Computed values

CsPbLaF6 [I4mm] was studied in PBE0, where its calculated band gap equals 6.57 eV. Within r2SCAN, a ZnPtGe(201) slab [Pnma] is found to have a surface energy of 0.77 J/m². AlNiTm4 [F-43m] was studied in r2SCAN, where its density equals 8.98 g/cm³, its energy above competing phases equals -14 meV/atom and its states at Fermi level equals 0.91 per eV per atom. Ca4S3 [Pm-3m] was studied in rev-vdW-DF2, where its magnetic moment equals 0.00 μB per atom. Within r2SCAN, an Al2W3Si4(20-1) slab [C2] is found to have a work function of 4.51 eV. Rb5AsS4Br2 [Amm2] was studied in r²SCAN with independent particles and HSE06's gap, at long wavelengths, where its long-wave birefringence by independent particles equals 0.013 and its long-wave refractive index by independent particles equals 1.76. Within r2SCAN, the (116) surface of YAuIn2 [I4/mmm] is found to have a work function of 3.90 eV. Mn2MoB4 [Immm] was studied in r2SCAN, where its largest atomic moment equals 2.22 μB, its magnetisation equals 0.83 T, its size of the spin polarisation at Fermi level equals 23 % and its lead of parallel spins over the best other order equals 13 meV per magnetic atom. Within r²SCAN+rVV10, a CdI2-type HfS2(0001) slab is found to have a surface energy of 0.16 J/m². Within HSE06, TlKCl4 [I4_1/a] is found to have a least vertical distance from the electrons' band to the next, near its edge, in HSE06, up to 5 eV of 0.79 eV. Sn2Nb [Fddd] was studied in linear response in PBEsol, where its electron-phonon coupling λ equals 0.638. CuHg2BS4 [I-4] was studied in r²SCAN+D4, where its volume equals 19.0 Å³ per atom. Pd2Ta3 [I4/mmm] was studied in r²SCAN+rVV10, where its formation energy equals -0.31 eV per atom. Within r2SCAN, BaIrIn6 [P4/mmm] is found to have a formation energy of -0.41 eV per atom. Within r²SCAN+rVV10, CsBiMnCl6 [P312] (remark: the magnetic order is undecided) is found to have a magnetic moment of 0.56 μB per atom. hexagonal FeInO3 [P63/mmc] was studied in PBEsol+DMFT at 600 K with no U on the anions, where its photon energy at which an insulator's absorption reaches 5 per μm by DMFT equals 2.8 eV, its absorption coefficient at 633 nm by DMFT equals 0.7 per μm, its reflectance at 633 nm by DMFT equals 14 %, its gap of the paramagnet in DMFT's optics equals 1.1 eV and its solar absorptance of a 200 nm film by DMFT equals 17 %. Tc2ULa2 [C2/c] was studied in Meep, on r²SCAN+rVV10, where its contrast of the mask's dense lines equals 92.1 % and its mask's difference in best focus between two pitches equals 10.9 nm. Within r2SCAN, Ag2SO3 [P2_1/c] is found to have a volume of 14.7 Å³ per atom. Experimentally, it has a volume of 14.69 Å³/atom (diffraction). Magnéli phase V8O15 was studied in r²SCAN, at 300 K with vibrations, where its volume at 300 K with vibrations by r2SCAN equals 10.02 Å³ per atom. Measurements on it find a volume of 9.90 Å³/atom (diffraction). a Sr4GeN4(001) slab [P2_1/c] was studied in r2SCAN, where its surface energy equals 0.76 J/m². La3Cu3Sb4 [I-43d] was studied in r2SCAN, where its volume equals 24.2 Å³ per atom. a Hf3CAs(130) slab [Cmcm] was studied in r2SCAN, where its work function equals 3.75 eV. Sc3IrZn2 [P-3m1] was studied in r2SCAN, where its ratio of the second-greatest to the greatest of the three principal plasma energies equals 0.94, its share of sunlight that a flat surface absorbs equals 46 %, its transmittance of daylight through a film 10 nm thick equals 34 %, its plasmonic quality −ε1/ε2 at 633 nm equals 0.21, its reflectance at 633 nm equals 55 % and its contrast of the reflectance between polarisations at 633 nm equals 4 points. Al4CO4 [Cmc2_1] was studied in r²SCAN+rVV10, where its formation energy equals -2.53 eV per atom. Measurements on it find a formation enthalpy of -2303 kJ/mol (powder, 298.15 K, vapour pressure measurements).